Simulation summary

CdGa2O4 (No. 111); MS2 (remark: doubtful: it includes the strain energy of another functional's geometry); formation enthalpy -1.47 eV per atom; vs expt.: CdGa2O4 (Fd-3m): formation enthalpy -1356 kJ/mol (298 K, Kubaschewski's thermochemical tables)
TlAlMo2O8 (P-3m1); HSE06 hybrid DFT; formation enthalpy -2.10 eV per atom
Ti3MoRu4 (No. 47); DFT (PBEsol); formation enthalpy -0.48 eV per atom
Lu2Ti2O7 (No. 12); r2SCAN meta-GGA; formation enthalpy -3.60 eV per atom
PtAl3 (P-3m1); PET-OMat-S (machine-learned potential); formation enthalpy -0.38 eV per atom
Rh3CoGa2 (No. 164); vdW-DF2 (remark: doubtful: it includes the strain energy of another functional's geometry); formation enthalpy -0.16 eV per atom
IrCuAl4 (No. 97); MS-PBEl; formation enthalpy -0.47 eV per atom
BiSb3SeTe5 (No. 8); r2SCAN+D3(BJ); formation enthalpy -0.19 eV per atom
Ti3Sn (No. 63); BEEF-vdW; formation enthalpy -0.28 eV per atom
V4FeW3 (No. 229); r2SCAN meta-GGA; formation enthalpy -0.02 eV per atom
YScInN3 (P3m1); WC (remark: doubtful: it includes the strain energy of another functional's geometry); formation enthalpy -1.43 eV per atom
ZnGaNO (No. 29); HSE06 hybrid DFT; formation enthalpy -1.05 eV per atom
Sn3CdSSe3 (No. 160); MS1 (remark: doubtful: it includes the strain energy of another functional's geometry); formation enthalpy -0.36 eV per atom
VNb2C2 (No. 71); HSE06 hybrid DFT; formation enthalpy -0.64 eV per atom
In4SSe (C2/m); DFT-LDA (remark: doubtful: it includes the strain energy of another functional's geometry); formation enthalpy -0.26 eV per atom
Ta2Ti3C2N3 (No. 156); r2SCAN meta-GGA; formation enthalpy -1.03 eV per atom
NaScCdF6 (No. 143); DFT-LDA; formation enthalpy -3.30 eV per atom
Ba8Sb3As (No. 38); r2SCAN+SOC; formation enthalpy -1.08 eV per atom
Zn2GaNO2 (No. 36); MACE-MPA-0 (machine-learned potential); formation enthalpy -1.21 eV per atom
MgCdZn2Se3S (Cm); r2SCAN meta-GGA; formation enthalpy -1.00 eV per atom
InGaAl2P4 (No. 82); HSE06 hybrid DFT; formation enthalpy -0.57 eV per atom
Ba2CuAgCd2S5 (Cm); r2SCAN+D4; formation enthalpy -1.29 eV per atom
Ba4CaTe5 (R-3m); rev-vdW-DF2 (remark: doubtful: it includes the strain energy of another functional's geometry); formation enthalpy -1.80 eV per atom
Co2NiGe2 (No. 160); AM05 (remark: doubtful: it includes the strain energy of another functional's geometry); formation enthalpy -0.19 eV per atom